cubic indium (In) in Pm3̄m, no. 221 by DFT-LDA -> average volume per atom 25.9 Å3/atom; vs experimental value: In (I4/mmm): volume 26.14 Å³/atom (diffraction)
GaBNP in R3m by PBE+D3(BJ) -> average volume per atom 11.7 Å3/atom
HfV3O8 in Pmmm, +4.5% biaxial strain in the (001) plane by MACE-MPA-0 (machine-learned potential) -> average volume per atom 11.8 Å3/atom
orthorhombic GePtRuSi in Pmn2₁, no. 31 by GGA-PBE -> average volume per atom 15.1 Å3/atom
VCr2 in P-3m1 by GGA-PBEsol -> average volume per atom 12.0 Å3/atom
rock-salt CdS in Fm-3m by GGA-PBEsol -> average volume per atom 19.7 Å3/atom; vs experimental value: CdS (F-43m): volume 24.81 Å³/atom (diffraction)
trigonal CdCl₆Pb₂ in P3m1, no. 156 by rev-vdW-DF2 -> average volume per atom 28.6 Å3/atom
orthorhombic CdHgTe₃Zn in Imm2, no. 44, -1.5% (001) biaxial strain by CHGNet 0.3.0 (machine-learned potential) -> average volume per atom 34.0 Å3/atom
orthorhombic Ba₂Cu₃O₇Sc in Pmmm, no. 47, under 4 GPa pressure by MACE-MPA-0 (machine-learned potential) -> average volume per atom 12.8 Å3/atom
orthorhombic GeSi₂Ti₂Zr in Cmmm, no. 65, under 10 GPa pressure by r²SCAN+rVV10 -> average volume per atom 14.9 Å3/atom
hcp cobalt in P6₃/mmc, no. 194 by GGA-PBEsol -> average volume per atom 10.4 Å3/atom; vs experimental value: volume 11.08 Å³/atom (diffraction)
orthorhombic N₂TiZr in Cmmm, no. 65, -0.5% (010) biaxial strain by PET-MAD-S 1.6 (machine-learned potential) -> average volume per atom 10.8 Å3/atom
YZnPO in R-3m, -0.8% biaxial strain in the (10-10) plane by GGA-PBEsol -> average volume per atom 15.9 Å3/atom
monoclinic Mo₂SeTa₂Te₇ in Pm, no. 6, +2.25% (001) biaxial strain by rVV10 -> average volume per atom 27.3 Å3/atom
AuAgGa2 in Fm-3m by PET-OMAD-S (machine-learned potential) -> average volume per atom 16.9 Å3/atom
cubic O₆Pb₂SnTi in Fm3̄m, no. 225 by DFT-LDA -> average volume per atom 12.4 Å3/atom
trigonal Ag₂AlCo in P3m1, no. 156, under 10 GPa pressure by EAM (force field) -> average volume per atom 14.4 Å3/atom
tetragonal N₂NbTi in P4/mmm, no. 123 by GGA-PBEsol -> average volume per atom 10.0 Å3/atom
tetragonal GaO₆SiTa in P4₂nm, no. 102, under 7.5 GPa pressure by SevenNet-0 (machine-learned potential) -> average volume per atom 9.8 Å3/atom
tetragonal GeInPt₆ in P4/mmm, no. 123, under 1.5 GPa pressure by GGA-PBEsol -> average volume per atom 15.3 Å3/atom
trigonal CdCu₂O₃ in P3m1, no. 156, +0.8% (0001) biaxial strain by SevenNet-l3i5 (machine-learned potential) -> average volume per atom 13.5 Å3/atom
orthorhombic AlGa₂N₃ in Immm, no. 71, uniaxial [001] strain of +0.5% by r2SCAN meta-GGA -> average volume per atom 9.1 Å3/atom
MgZnO2 in Pmc21, +2% uniaxial strain along [100] by AM05 -> average volume per atom 12.1 Å3/atom
trigonal Mo₃Se₅Te₃V in P3m1, no. 156 by rev-vdW-DF2 -> average volume per atom 22.2 Å3/atom
trigonal FeMoP₂ in P3̄m1, no. 164 by DFT-LDA -> average volume per atom 12.6 Å3/atom
tetragonal AgInLa₂Sb₄ in P4̄m2, no. 115 by r2SCAN meta-GGA -> average volume per atom 28.2 Å3/atom
hexagonal NbReTe₄ in P6̄m2, no. 187, under 4 GPa pressure by DFT-LDA -> average volume per atom 23.2 Å3/atom
CuO in P42/mmc by MACE-MPA-0 (machine-learned potential) -> average volume per atom 11.2 Å3/atom; vs experimental value: CuO (C2/c): volume 10.13 Å³/atom (diffraction)
tetragonal AlAs₅Ga₄ in I4̄, no. 82 by GGA-PBEsol -> average volume per atom 22.8 Å3/atom
rhombohedral AuC₂CrO₆ in R3̄, no. 148 by DFT-LDA -> average volume per atom 10.2 Å3/atom
monoclinic In₃N₄Sc in Pm, no. 6 by GGA-PBEsol -> average volume per atom 15.2 Å3/atom
cubic Ba₂BiO₆Sc in Fm3̄m, no. 225, P4/mmm chemical order, 100% hetero-pairs by MACE-MPA-0 (machine-learned potential) -> average volume per atom 15.3 Å3/atom